DFT results

PrAsO₄ in I4₁/a
functional: hybrid DFT (HSE06)
remark: 4f levels left out
calculated band gap: 6.20 eV

Hf2ZrN2 in R-3m
functional: DFT (LDA)
calculated band gap: 0.00 eV

Sr4Mg4ZnCo3(PO4)8 in P1
functional: r2SCAN+U
calculated band gap: 3.66 eV

La(HCO₂)₃ in R3m
functional: evGW0
calculated band gap: 8.77 eV

In6Sn7 in R-3m
functional: r2SCAN+rVV10
calculated band gap: 0.00 eV

Sr₃Ga₂N₄ in Pnna
functional: HSE06 with spin-orbit coupling
calculated band gap: 2.81 eV

Ca16TiGe15N32 in I-4, start: r²SCAN
functional: GW (G0W0@r2SCAN)
calculated band gap: 4.48 eV

Sr₂Ca₂P₂O in I4/mmm
functional: hybrid DFT (HSE06)
calculated band gap: 1.86 eV

Y₂Pd₂Ge₃ in Cmcm
functional: DFT (r2SCAN)
calculated band gap: 0.00 eV

lonsdaleite Si
functional: hybrid DFT (HSE06)
calculated band gap: 0.96 eV
expt.: band gap = 1.2 eV (4-layer polytype, optical transmission)

BaBS₃ in P2₁/c
functional: hybrid DFT (HSE06)
calculated band gap: 3.70 eV

ordered Mg₀.₄Cd₀.₂Zn₀.₄Se in Imm2
functional: DD-r2SCANH with spin-orbit coupling
calculated band gap: 2.98 eV

Sr2PdCu in P63/mmc
functional: r2SCAN+rVV10
calculated band gap: 0.00 eV

CsHgBr₃ in C2/c
functional: hybrid DFT (HSE06)
calculated band gap: 2.04 eV
expt.: CsHgBr3 (trigonal noncentrosymmetric, P32): band gap = 3.0 eV (powder, UV-vis diffuse reflectance)

Cu8In7SbSe8S8 in P1, no spin
functional: r2SCANh
calculated band gap: 1.06 eV

Rb2LiAsO4 in Cmc21
functional: hybrid DFT (HSE06)
calculated band gap: 5.67 eV

AcBiTe in I4/mmm
functional: r2SCAN+rVV10
calculated band gap: 0.00 eV

Hg7CdZn24Se32 in Cm
functional: HSEsol
calculated band gap: 1.67 eV

MgCd₂S₃ in Cmc2₁
functional: DD-RSH-CAM with spin-orbit coupling
calculated band gap: 3.70 eV

Ga₄PbSb₂Te in I4̄2m
functional: hybrid DFT (HSE06)
calculated band gap: 0.21 eV

defect chalcopyrite CdAl₂Te₄
functional: hybrid DFT (HSE06)
calculated band gap: 2.52 eV

HfGe₂O₆ in C2/c
functional: hybrid DFT (HSE06)
calculated band gap: 5.90 eV

Rb₂TeCl₄ in I4/mmm
functional: evGW0
calculated band gap: 4.88 eV

Sr₆Si₂O in P2₁/c
functional: hybrid DFT (HSE06)
calculated band gap: 0.57 eV

Cs2Zn3S4 in Ibam
functional: hybrid DFT (HSE06)
calculated band gap: 3.99 eV

ordered Mg₀.₆Cd₀.₄Se in I4̄m2
functional: r2SCAN+rVV10
calculated band gap: 2.04 eV

Y₁₅CoO₁₆(O₂)₈ in Cm
functional: PBE0
calculated band gap: 3.60 eV

La₃AgSn₃ in Cmcm
functional: DFT (r2SCAN)
calculated band gap: 0.00 eV

RbPbI₃ in Pnma
functional: hybrid DFT (HSE06)
calculated band gap: 3.13 eV

ordered Mg₀.₈Hg₀.₂S in Cmc2₁
functional: hybrid DFT (HSE06)
calculated band gap: 3.38 eV

ThTaN₃ in Pnma
functional: hybrid DFT (HSE06)
calculated band gap: 1.53 eV

Mg8Cd16Zn7MnSe32 in I-4
functional: hybrid DFT (HSE06)
calculated band gap: 2.17 eV